Simulation summary

trigonal WSeTe [P-3m1], P-3m1 order with 14% unlike pairs by rev-vdW-DF2 → average volume per atom 22.9 Å³/atom
monoclinic yttrium oxide (Y2O3) [P2_1/m] by GGA-PBEsol → average volume per atom 13.4 Å³/atom [measured: Y2O3 (Ia-3): volume 15.07 Å³/atom (298 K, diffraction)]
monoclinic hafnium tin chloride (HfSnCl8) [P2] by PBE+D3(BJ) → average volume per atom 27.3 Å³/atom
monoclinic yttrium scandium gallium nitride (YSc2Ga3N6) [C2] by PET-OMat-S+D3(BJ) (machine-learned potential) → average volume per atom 11.0 Å³/atom
hcp Cu by GGA-PBEsol → average volume per atom 11.4 Å³/atom [measured: Cu (Fm-3m): volume 11.60 Å³/atom (diffraction)]
tetragonal PbTiO2S [P4/mmm] by GGA-PBEsol → average volume per atom 15.2 Å³/atom
CuPt-ordered InGaSb2 by GGA-PBE → average volume per atom 33.0 Å³/atom
PbSnHfNbO6 [F-43m] by GGA-PBEsol → average volume per atom 13.4 Å³/atom